{"compound": "ZrN", "space_group": "P63/mmc", "system": "initial structure: P63/mmc", "observed": "ZrN (Fm-3m): volume 11.99 Å³/atom (diffraction)", "method": "GGA-PBE", "V/N [Å^3/atom]": 12.3}
{"compound": "stishovite (SiO2)", "space_group": "P42/mnm", "system": "+1.2% shear strain between [100] and [001]", "observed": "unstrained SiO2 (P42/mnm): optical gap 8.75 eV (single crystal, 290 K, optical absorption threshold)", "method": "GGA-PBEsol", "computed minimum vertical band gap [eV]": 5.151}
{"compound": "BiNaS2", "space_group": "P4/mmm", "system": "pressure: 4 GPa", "method": "SevenNet-l3i5 (machine-learned potential)", "V/N [Å^3/atom]": 21.9}
{"compound": "SnNi3Mo2", "space_group": "P63/mmc", "method": "GGA-PBE", "V/N [Å^3/atom]": 13.8}
{"compound": "Ni3Co3Fe2", "space_group": "Fmmm", "method": "GGA-PBEsol", "electronic DOS in a window of about ±0.2 eV centered on the Fermi energy [states/eV per atom]": 0.836, "spin polarization ratio near the Fermi energy [%]": -59.21, "highest spin moment of any atom [Bohr magnetons]": 2.654}
{"compound": "GaTi3", "space_group": "I4/mmm", "observed": "GaTi3 (P63/mmc): volume 16.54 Å³/atom (diffraction)", "method": "LDA", "V/N [Å^3/atom]": 15.2}
{"compound": "GaInN2", "space_group": "Pmn21", "system": "ε_[010] = -1%, uniaxial", "observed": "In0.5Ga0.5N (alloy, wurtzite, P63mc): band gap 1.75 eV (film, 295 K, optical absorption)", "method": "PW91", "computed minimum vertical band gap [eV]": 0.370}
{"compound": "PbCl2-type YbH2", "system": "ε_[100] = +2%, uniaxial", "observed": "YbH2 (Pnma): a = 5.871, b = 3.561, c = 6.763 Å (diffraction, on the paper's own axes); unstrained YbH2 (orthorhombic, Pnma): density 8.09 g/cm³", "method": "GGA-PBEsol", "c [Å]": 6.541, "crystal density [g/cm^3]": 8.943, "mean nearest-neighbor separation [Å]": 2.236, "shortest bond length from Yb to its first coordination sphere [Å]": 2.174, "maximum first-shell Yb–neighbour separation r_max [Å]": 2.500, "mean transverse strain ε_trans [%]": -0.362}
{"compound": "Li3As", "space_group": "Fm-3m", "method": "PET-OMat-S (machine-learned potential)", "softest optical mode frequency at q = 0 (negative if unstable) [cm⁻¹]": 174.7}
{"compound": "NiPd2PtSi4", "space_group": "Pm", "method": "PET-OMat-S (machine-learned potential)", "Hill shear modulus [GPa]": 59.05, "VRH-averaged elastic modulus E [GPa]": 157.2}
{"compound": "Fe2ScSrO5", "space_group": "Pmma", "method": "PBE+U", "highest spin moment of any atom [Bohr magnetons]": 4.220}
{"compound": "wurtzite AlN", "observed": "volume 10.43 Å³/atom (diffraction)", "method": "AM05", "V/N [Å^3/atom]": 10.5}
{"compound": "CuO", "space_group": "P42/mmc", "observed": "CuO (C2/c): volume 10.13 Å³/atom (diffraction)", "method": "CHGNet 0.3.0 (machine-learned potential)", "V/N [Å^3/atom]": 11.1}
{"compound": "Li2PdIn", "space_group": "F-43m", "method": "r²SCAN", "crystal density [g/cm^3]": 6.102, "mean nearest-neighbor separation [Å]": 2.749, "unit-cell parameter a [Å]": 6.349, "⟨dNN⟩ (Li site, 8-fold coordination) [Å]": 2.749}
{"compound": "Cd4Al6O12S", "space_group": "I-43m", "method": "GGA-PBE", "Poisson's ratio from the Hill-averaged bulk and shear moduli": 0.345, "isotropic aggregate VP [km s⁻¹]": 6.062, "polycrystalline transverse sound velocity [km s⁻¹]": 2.951, "Debye characteristic temperature from elastic data [K]": 395.5}
{"compound": "Sc2S2Se", "space_group": "I-4m2", "system": "at 3 GPa", "method": "LDA", "computed Eg [eV]": 0.20}
{"compound": "NbHfSe4", "system": "isolated sheet", "method": "PBEsol+SOC", "remark": "doubtful", "electronic DOS in a window of about ±0.2 eV centered on the Fermi energy [states/eV per atom]": 0.429}
{"compound": "ScCsSeTe", "space_group": "Pmm2", "method": "GGA-PBEsol", "V/N [Å^3/atom]": 42.8}
{"compound": "SnPbBa2O6", "space_group": "P4/mmm", "method": "PW91", "V/N [Å^3/atom]": 15.9}
{"compound": "Ag6YEr", "space_group": "R-3m", "method": "GGA-PBEsol", "electronic DOS in a window of about ±0.2 eV centered on the Fermi energy [states/eV per atom]": 1.108, "spin polarization ratio near the Fermi energy [%]": -59.26, "highest spin moment of any atom [Bohr magnetons]": 2.485}
{"compound": "ZrGe3O8", "space_group": "C222", "system": "-0.5% (001) biaxial strain", "method": "PET-OMat-S (machine-learned potential)", "E(ε) − E(0) [meV/atom]": 0.426, "half-trace of the in-plane stress tensor (compression negative) [GPa]": -1.139}
{"compound": "Nb2TaCN2", "space_group": "C2", "system": "+2.4% (100) biaxial strain", "method": "GGA-PBEsol", "remark": "doubtful: the k-mesh, or the interpolation on it, may be too coarse", "electronic DOS in a window of about ±0.2 eV centered on the Fermi energy [states/eV per atom]": 0.433}
{"compound": "tetragonal TiPbO3", "space_group": "P4mm", "observed": "static permittivity 200 (ceramic, approximate)", "method": "GGA-PBEsol", "static dielectric constant ε0": 77.6}
{"compound": "NaScHf2O6", "space_group": "I-42m", "method": "GGA-PBE", "computed Eg [eV]": 3.12}